First-principles data

TbVO4 in I41/amd was studied in PBEsol, Reuss's bound at 300 K, on the crystal relaxed again in that, where its bulk modulus equals 134 GPa. When TbVO4 (I41/amd) is measured, the bulk modulus is 122 GPa (zircon, powder, 300 K, high-pressure synchrotron XRD). Within DFT-r2SCAN, cubic rubidium borohydride in F4̄3m is found to have an isotropic shear modulus of 8.76 GPa, an isotropic Young's modulus of 21.9 GPa, an isotropic Poisson's ratio of 0.247, an elastic constant C11 of 35.0 GPa, an elastic constant C12 of 4.1 GPa and an elastic constant C13 of 4.1 GPa. tetragonal spinel zinc manganite was studied in DFT-HSE06, where its volume equals 10.8 Å³/atom. In experiments on ZnMn2O4 (I41/amd), the volume is 10.80 Å³/atom (diffraction). calcite-type iron carbonate was studied in r²SCAN+D4 (remark: in its own antiferromagnetic order), where its net magnetic moment equals 0.00 μB/atom. Within PET-MAD (a learned potential that was trained on r²SCAN), at its own relaxed structure and not DFT's, CsCl-type CuSc is found to have a formation energy of -0.29 eV/atom. Within DFT-HSE06, L12 NbRh₃ is found to have a bulk modulus of 288 GPa. Within SCAN, karelianite (vanadium sesquioxide) (remark: in its own antiferromagnetic order) is found to have a net magnetic moment of 0.00 μB/atom. zincblende aluminum phosphide in F4̄3m was studied in DFT (LDA), where its elastic constant C33 equals 132 GPa, its elastic constant C44 equals 61.5 GPa and its elastic constant C66 equals 61.5 GPa. Within DFT (LDA), α-lithium iridate in C2/m is found to have a formation energy of -1.66 eV/atom. full-Heusler GaNbNi₂ was studied in r²SCAN0, where its lattice constant a equals 5.897 Å. Measurements on it find a = 5.956 Å (experimental value quoted from Waki et al.). Within revPBE+D3, HfB2O5 in P21/c is found to have a bulk modulus of 222 GPa. Experimentally, HfB2O5 (P21/c) has a bulk modulus of 223 GPa (single crystal, synchrotron single-crystal X-ray diffraction in a diamond anvil cell). Within BEEF-vdW, δ-titanium nitride is found to have a volume of 9.6 Å³/atom. As measured, it has a volume of 9.49 Å³/atom (diffraction). tetragonal bismuth oxychloride was studied in vdW-DF2, where its volume equals 20.8 Å³/atom. In the lab, it shows a volume of 18.49 Å³/atom (293 K, diffraction). H₃PO₄ (phosphoric acid) in P2₁/c was studied in r²SCAN+D3, where its calculated least direct gap equals 6.75 eV. AlB2-type holmium diboride was studied in optB88-vdW, where its formation energy equals -0.65 eV/atom. Rh₂SnV in I4/mmm was studied in DFT-PBEsol, where its lattice constant a equals 4.018 Å and its lattice constant c equals 7.333 Å. Experiment gives it a = 4.062, c = 7.291 Å (diffraction). α-samarium was studied in vdW-DF2 (remark: 4f moments left out), where its net magnetic moment equals 0.00 μB/atom. Cu₆La₄MnS₁₀ in P1̄ (geometry: r2SCAN) was studied in B3LYP, where its calculated band gap equals 2.90 eV. C15 NbCo2 in Fd-3m was studied in AM05, where its spin moment of Nb equals 0.00 μB and its spin moment of Co equals 0.00 μB. Within r²SCAN-L, WCl₄ (tungsten tetrachloride) in C2/m is found to have a formation energy of -1.03 eV/atom. Experimentally, it has a formation enthalpy of -443.1 kJ/mol (298 K). Within AM05, pyrophanite (manganese titanate) in R3̄ (remark: without LO-TO splitting) is found to have a highest zone-center phonon frequency of 630 cm-1. Experiment gives it a highest zone-centre phonon of 684 cm⁻¹ (ilmenite, ceramic, 300 K, Raman spectroscopy). Within vdW-DF3-opt2, Ta₃N₅ (tantalum(V) nitride) in Cmcm is found to have a formation energy of -1.21 eV/atom. Experiment gives it a formation enthalpy of -849.8 kJ/mol (powder, high-temperature oxide melt drop solution calorimetry). Within r²SCANh, hcp magnesium in P6₃/mmc (remark: the same as without the splitting, since it has no polar mode) is found to have a highest phonon at Γ with LO-TO splitting of 274 cm⁻¹. Within HSE06+D3, tetragonal silver gallium sulfide (remark: without LO-TO splitting) is found to have a highest zone-center phonon frequency of 383 cm-1. When it is measured, the highest zone-centre phonon is 368 cm⁻¹ (a transverse E mode).